In₄NP₂Sb in R3m, rhombohedral, +0.5% biaxial strain in the (0001) plane by PBEsol => near-Fermi-level density of states (DOS, window half-width ≈ 0.2 eV) 0.127 states/eV per atom, elastic strain energy 0.371 meV/atom, average in-plane stress (tensile positive) 0.560 GPa
InGa2As2Sb in I-4m2 by r2SCAN => cell volume per atom 26.7 A^3/atom
GeO₄Si in Cmmm, orthorhombic, +2% biaxial strain in the (001) plane by PBE0@PBE => calculated min. direct gap 5.539 eV
Na14MnFeO9 in P3 by PBE+U => cell volume per atom 15.0 A^3/atom
AlGaInO₆Sc in Cm, monoclinic by PBE (remark: doubtful) => harmonic average of the effective mass of holes over crystal directions 2.362 m_0
Hg5S2Se2Te in I-4m2 by Stillinger-Weber (force field) => modulus of rigidity (Hill average) 18.29 GPa, Young's modulus (Voigt–Reuss–Hill average) 49.31 GPa, single-crystal elastic constant C11 76.93 GPa, single-crystal elastic constant C12 37.38 GPa, single-crystal elastic constant C13 46.04 GPa, single-crystal elastic constant C33 74.35 GPa
AlInMgO₄ in R3m, rhombohedral, at 2 GPa by PBEsol => relative volume change -1.160 %
AgAuBiPd in R-3m, rhombohedral, at 5 GPa by PBE => a-axis length 4.739 Å, unit cell dimension c 23.36 Å, crystal density 13.60 g/cm3, mean nearest-neighbour distance 2.893 Å
GeO₈SiSn₂ in Pmmm, orthorhombic, +2% biaxial strain in the (100) plane by PBE => conduction-band effective mass 0.19 m_0
CoAg2Cu in P-6m2, +0.5% biaxial strain in the (0001) plane by PBE => magnetic moment per atom 0.44 μB per atom
Ba₂F₂Fe₂OS₂ in I4/mmm, tetragonal, -2.4% uniaxial strain along [001] by PBEsol => calculated energy band gap 0.00 eV
Si3Ge5 in Cm, +0.5% biaxial strain in the (001) plane by PBEsol (remark: doubtful: the gap is so narrow that the bands may be crossed or inverted) => calculated energy band gap 0.06 eV
CrN in P6₃/mmc, hexagonal by RPBE => cell volume per atom 8.3 A^3/atom; vs measured: CrN (Fm-3m): volume 8.92 Å³/atom (diffraction)
Br₃Cl₃Cs₂Pb₂ in P-4m2, tetragonal, at 1 GPa by PBE+D3 => conduction-band effective mass 0.20 m_0
CuHfF6 in P-1 by WC => near-Fermi-level density of states (DOS, window half-width ≈ 0.2 eV) 0.792 states/eV per atom
CoGe₂Ni₃Si₂ in Pm, monoclinic, +1.5% uniaxial strain along [001] by r2SCAN => cell volume per atom 12.5 A^3/atom